DFT results

Formula  Space group  Functional  Volume per atom [Å3/atom]  lab value
ZrSiO<sub>4</sub>  R-3m, No. 166  DFT-LDA  9.2  ZrSiO4 (I41/amd): volume 10.93 Å³/atom (diffraction)